## K2Ca2AsP (P4mm)
MACE-MPA-0 (machine-learned potential) results
volume: 31.9 Å³/atom

## RhBiS (P2_13), Ni_{Rh} defect, 25% Ni doping
hybrid DFT (HSE06) results
calculated widest gap near the Fermi level: 0.310 eV
calculated gap between filled and empty levels: 0.000 eV

## MoNi4 (C2/m)
DFT (r2SCAN) results
volume: 11.7 Å³/atom
observed: MoNi4 (I4/m): volume = 11.66 Å³/atom (diffraction)

## Zr6VSb2 (P31m), In_{Sb} defect, site fraction 1/6
r2SCAN+rVV10 results
density of states within about 0.4 eV of the Fermi level: 0.827 states/eV per atom

## Y4HfN5 (I4/m)
DFT-PBEsol results
elastic constant C33: 400.7 GPa
elastic constant C44: 134.2 GPa
Poisson's ratio (Hill average): 0.201
longitudinal speed of sound in a polycrystal: 7.185 km/s
transverse speed of sound in a polycrystal: 4.394 km/s
elastic Debye temperature: 605.5 K

## AuAg5Zn6(100) slab (C2/m), thickness t = 20.3 Å
DFT-PBEsol results
density of states within about 0.2 eV of the Fermi level: 0.287 states/eV per atom

## ZrNbNO3 (P21)
DFT-PBEsol results
remark: doubtful
mean electron effective mass: 2.38 m_e

## Ti2CrIr (Fm-3m)
PBEsol+DMFT results
largest lasting moment of a d shell in the paramagnet: 0.674 μB
largest instantaneous moment of a d shell: 2.066 μB
mass enhancement of the quasiparticles: 1.413

## zinc metatitanate(010) slab (P-1), thickness t = 9.7 Å
TM results
calculated band gap: 3.40 eV
observed: bulk ZnTiO3 (R-3): band gap = 3.1 eV

## AgCuTeO(100) slab (P4/nmm), thickness t = 7.5 Å
DFT (r2SCAN) results
remark: doubtful
density of states within about 0.2 eV of the Fermi level: 0.525 states/eV per atom

## Cs2K2Mg4SbAs3 (I4mm)
PET-MAD-S 1.6 (machine-learned potential) results
volume: 30.7 Å³/atom

## UPtGa (P-62m)
HISS results
calculated band gap: 0.00 eV
observed: band gap = 0 eV (ZrNiAl type, a metal, no gap)

## RhNi5Cu6 (P2/m)
PBEsol+DMFT results
largest lasting moment of a d shell in the paramagnet: 0.337 μB
largest instantaneous moment of a d shell: 1.138 μB
mass enhancement of the quasiparticles: 1.899

## LaRhAsO (P4/nmm)
DFT-PBEsol results
elastic constant C33: 117.1 GPa
elastic constant C44: 50.98 GPa
Poisson's ratio (Hill average): 0.295
longitudinal speed of sound in a polycrystal: 4.577 km/s
transverse speed of sound in a polycrystal: 2.467 km/s
elastic Debye temperature: 315.2 K

## ZrPtSe2Te2 (P-3m1), V substituting for Pt, 1 in 4
r2SCAN+rVV10 results
lattice constant a: 3.832 Å
lattice constant c: 12.46 Å
mean distance from the doped site to its 6 nearest neighbours: 2.723 Å
change in volume per atom: -0.018 %

## Ba2CdTeO6 (Fm-3m), (110) surface, 8.8 Å film
hybrid DFT (HSE06) results
ionization energy: 6.65 eV